First-principles data

cubic HgSO₄ (F4̄3m, no. 216), under 8 GPa pressure
functional: PBE+SOC
electron effective mass: 0.51 electron masses

γ-Si₃N₄ (Fd3̄m, no. 227)
functional: PBE+D3
remark: doubtful: it includes the strain energy of another functional's geometry
formation energy: -1.20 eV per atom
measured: formation enthalpy -776 kJ/mol (powder, oxide melt drop solution calorimetry)

PbO, 2D sheet
functional: HSE06
computed smallest direct gap: 3.347 eV

NbC (P-6m2)
functional: PET-OMat-S (machine-learned potential)
volume: 11.8 Å³ per atom
measured: NbC (Fm-3m): volume 11.16 Å³/atom (diffraction)